Simulation summary

Crystal  Symmetry  Case  Functional  Remark  Result  expt.
niobium metal  #229  -  PBEsol  -  volume 17.4 Å³/atom  volume = 17.98 Å³/atom (diffraction)
L10 CuNi  #123  -  PBEsol  -  lattice constant a 2.467 Å; lattice constant c 3.548 Å; density 9.404 g/cm³; mean distance to the nearest neighbour 2.467 Å; shortest distance from Ni to another atom 2.467 Å  -
nitratine (NaNO3)  R-3c  -1.5% biaxial strain in the (11-20) plane  PBE  -  calculated band gap 2.99 eV  -
Al4AsP3  #121  -  MACE-MPA-0 (machine-learned potential)  -  formation energy -0.60 eV/atom  -
Ag2Au3In2Si3  #6  -  r2SCAN  -  mean distance from the Si site to its first shell of neighbours 2.960 Å  -
As3Ga3InP  #38  -  MACE-MPA-0 (machine-learned potential)  -  volume 24.5 Å³/atom  -
Al2GaN3  #8  -  PBE  -  electron effective mass 0.29 m_e  -
BiInSb2Te6  -  atomically thin sheet, -1.2% in-plane biaxial strain  PBE+D3  doubtful  calculated smallest direct gap 0.762 eV  -
eta-MgZn2  -  -  PBE  -  lattice constant a 5.238 Å; lattice constant c 8.446 Å; density 5.133 g/cm³; mean distance to the nearest neighbour 2.726 Å; shortest distance from Zn to another atom 2.562 Å  a = 5.2 Å (hexagonal, precipitate in Mg-Zn alloy); MgZn2 (η', distorted Ni2In (B8_2) type, P21/m): density = 4.34 g/cm³ (density from lattice constants, precipitate in Al-Zn-Mg alloy, electron diffraction)
Re4Se3Te5  #156  -  PBE  doubtful: it includes the strain energy of another functional's geometry  formation energy 0.17 eV/atom  -
YZrFe4  F-43m  -  PBEsol  -  density of states within about 0.2 eV of the Fermi level 0.746 states/eV per atom; spin polarisation near the Fermi level 15.67 %; largest spin moment on one atom 1.792 μB  -
R8 elemental silicon  -  external pressure of 2.5 GPa  EDIP (force field)  doubtful: it relaxed to a cell whose proportions differ from the given one's by over 8%  volume 18.1 Å³/atom  Si (Fd-3m) at ambient pressure: volume = 20.02 Å³/atom (298 K, diffraction)
CuK5Sb2  #166  (0001) biaxial strain, ε = -1.2%  LDA  doubtful  hole mass (harmonic mean over directions) 1.064 m_e  -
4H-SiC  P63mc  -1.2% biaxial strain in the (0001) plane  PBE  -  static dielectric constant 10.4  unstrained SiC (4H, P63mc): static permittivity = 10.2
L12 Au3Ni  -  -  WC  -  volume 15.5 Å³/atom  -
CdHgZn2S4  P3m1  +2% biaxial strain in the (0001) plane  PBEsol  -  volume 22.6 Å³/atom  -
CdO6Sc2Sn  #164  -  MACE-MPA-0+D3(BJ) (machine-learned potential)  -  lowest optical phonon at the zone centre (negative if imaginary) 40.63 cm⁻¹  -
Ga3O6Sc  #146  -  MACE-MPA-0 (machine-learned potential)  -  elastic constant C44 66.56 GPa; Poisson's ratio (Hill average) 0.319; longitudinal speed of sound in a polycrystal 7.113 km/s; transverse speed of sound in a polycrystal 3.669 km/s; elastic Debye temperature 558.9 K  -
Cr3O8Te  #6  -  r²SCAN+rVV10  -  calculated band gap 0.00 eV  -
CuSnO2  P4mm  +3% biaxial strain in the (001) plane  r²SCAN+rVV10  -  density of states within about 0.2 eV of the Fermi level 0.472 states/eV per atom; mean Fermi velocity 3.272 10⁵ m/s  -
C4TaV2W  #12  -  PBEsol  -  density 10.98 g/cm³; mean distance to the nearest neighbour 2.090 Å; lattice constant a 9.946 Å; lattice constant b 3.022 Å; lattice constant c 5.261 Å; β of the conventional cell 99.97 °  -
Ba2O6TeZn  #225  -  PBEsol  -  density 6.934 g/cm³; mean distance to the nearest neighbour 2.154 Å; lattice constant a 8.143 Å; mean distance from the Te site to its 6 nearest neighbours 1.952 Å  -
BaHfO6SrTi  #8  +1% strain applied along the [001] axis  r2SCAN  -  calculated band gap 2.92 eV  -
Br2MnO2Ti  #25  -1% strain applied along the [100] axis  rev-vdW-DF2  -  magnetic moment 0.83 μB/atom  -
AlB7N8  #42  external pressure of 0.5 GPa  r²SCAN+D3(BJ)  doubtful  hole mass (harmonic mean over directions) 1.313 m_e  -
Ge3N4O2Si  #1  +1.6% strain applied along the [010] axis  PBE  -  electron effective mass 0.37 m_e  -
C7GeSi8  #6  uniaxial strain ∥ [001]: +2.25%, transverse dimensions constant  r2SCAN  -  density of states within about 0.4 eV of the Fermi level 0.078 states/eV per atom  -
luzonite AlAs4Ga3  #215  -  r2SCAN  -  hole mass (harmonic mean over directions) 0.158 m_e  -
FeCoB2  I-4m2  -  PET-OMat-S (machine-learned potential)  -  shear modulus (Hill average) 146.4 GPa; Young's modulus (Hill average) 371.7 GPa; elastic constant C11 390.6 GPa; elastic constant C12 204.6 GPa; elastic constant C13 182.7 GPa; elastic constant C33 506.3 GPa  -
BiNa3O4  #65  (001) biaxial strain, ε = -1.6%  PET-OMat-S (machine-learned potential)  -  energy relative to the unstrained cell 2.732 meV/atom; mean in-plane stress, positive in tension -2.056 GPa  -
BaCrSb2  #139  -0.8% strain applied along the [001] axis  PET-OMat-S (machine-learned potential)  -  volume 31.1 Å³/atom  -
PdPtZn2  #47  -  LDA+SOC  -  density of states at the Fermi level 0.200 states/eV per atom; mean Fermi velocity 10.52 10⁵ m/s  -